Simulation summary

We ran HSE06 on S replacing O (2-fold site) in CaGa2As2O7 (R32, rhombohedral) (1 out of 21) and found that its lattice parameter a is 5.191 Å, its unit cell dimension c is 24.46 Å, its average of the 2 shortest interatomic distances from the doping site is 2.198 Å and its ΔV_atom/V_atom is 3.209 %.
We ran r2SCAN on Mo replacing Sn in IrSn (P-3m1, trigonal) (1 out of 18) and found that its lattice parameter a is 3.984 Å, its unit cell dimension c is 5.617 Å, its average of the 6 shortest interatomic distances from the doping site is 2.526 Å and its ΔV_atom/V_atom is -0.558 %.
We ran r2SCAN on Zr6N5 (C2/m, monoclinic) and found that its lattice parameter a is 5.638 Å, its b-axis length is 9.730 Å, its unit cell dimension c is 5.624 Å, its mass per unit volume is 7.056 g cm⁻³, its mean nearest-neighbour (NN) spacing is 2.240 Å and its ∠(a, c) of the conventional cell is 109.6 °.
When CrTe2I (C2/m) is calculated with r2SCAN+D3(BJ), the lattice parameter a is 13.60 Å, the b-axis length is 3.948 Å, the unit cell dimension c is 9.476 Å, the mass per unit volume is 5.779 g cm⁻³, the mean nearest-neighbour (NN) spacing is 2.740 Å and the ∠(a, c) of the conventional cell is 101.2 °.
When S substituting for As in Cs2GeAs2 (Ibam) (1 in 12) is calculated with HSE06, the lattice parameter a is 7.696 Å, the b-axis length is 14.64 Å, the unit cell dimension c is 6.711 Å, the average of the 2 shortest interatomic distances from the doping site is 2.784 Å and the ΔV_atom/V_atom is 0.208 %.
We ran r2SCAN on Sr2RuZnO6 (I4/m) and found that its lattice parameter a is 5.521 Å and its unit cell dimension c is 8.013 Å.
We ran r2SCAN on B replacing Ga (site 1 of 2) in ZnGa4GeN6 (Cm, monoclinic) (1 out of 12) and found that its lattice parameter a is 5.453 Å, its b-axis length is 9.445 Å, its unit cell dimension c is 5.147 Å, its average of the 4 shortest interatomic distances from the doping site is 1.682 Å and its ΔV_atom/V_atom is -3.040 %.
We ran r2SCAN on Au replacing In in TlSe-type InGaTe2 (25% Au-doped) and found that its lattice parameter a is 8.264 Å, its unit cell dimension c is 6.820 Å, its average of the 10 shortest interatomic distances from the doping site is 3.400 Å and its ΔV_atom/V_atom is -5.798 %.
We ran r2SCAN on Cd replacing Cu in chalcopyrite CuGaSe2 (25% Cd-doped) and found that its lattice parameter a is 5.725 Å, its unit cell dimension c is 11.38 Å, its average of the 4 shortest interatomic distances from the doping site is 2.640 Å and its ΔV_atom/V_atom is 6.908 %.
We ran r2SCAN on Mo substituting for Ti in Ti2Ru (I4/mmm) (1 in 18) and found that its lattice parameter a is 3.073 Å, its unit cell dimension c is 9.604 Å, its average of the 14 shortest interatomic distances from the doping site is 2.879 Å and its ΔV_atom/V_atom is -0.340 %.
We ran r2SCAN on vanadium replacing Nb (site 1 of 2) in NbC (P6_3/mmc, hexagonal) (1 out of 24) and found that its lattice parameter a is 3.145 Å, its unit cell dimension c is 15.62 Å, its average of the 6 shortest interatomic distances from the doping site is 2.207 Å and its ΔV_atom/V_atom is -0.720 %.
We ran r2SCAN on GaAl5Sb6 (Pmm2, orthorhombic) and found that its lattice parameter a is 4.370 Å, its b-axis length is 13.11 Å and its unit cell dimension c is 6.167 Å.
We ran PBEsol on Sb replacing Al (site 1 of 3) in MoAl5 (P6_322, hexagonal) (1 out of 30) and found that its lattice parameter a is 4.913 Å, its unit cell dimension c is 8.847 Å, its average of the 12 shortest interatomic distances from the doping site is 2.862 Å and its ΔV_atom/V_atom is 1.682 %.
When Fe5B2Si (I4/mcm) is measured, a = 5.541, c = 10.339 Å (tetragonal Cr5B3 type, 20 K, powder XRD). We ran r2SCAN on Fe5B2Si (I4/mcm, tetragonal) and found that its lattice parameter a is 5.544 Å and its unit cell dimension c is 10.26 Å.
When Y3Ir2Pd (C2/m, monoclinic) is calculated with r2SCAN, the lattice parameter a is 4.919 Å, the b-axis length is 14.75 Å and the unit cell dimension c is 3.367 Å.
Experimentally, NaDySe2 (R-3m) has a = 4.124, c = 20.83 Å (α-NaFeO2 type, hexagonal axes). We ran PBEsol on NaDySe2 (R-3m, rhombohedral) and found that its lattice parameter a is 4.087 Å, its unit cell dimension c is 20.66 Å, its mass per unit volume is 5.725 g cm⁻³, its mean nearest-neighbour (NN) spacing is 2.882 Å and its minimum atomic pair distance r_min is 2.842 Å.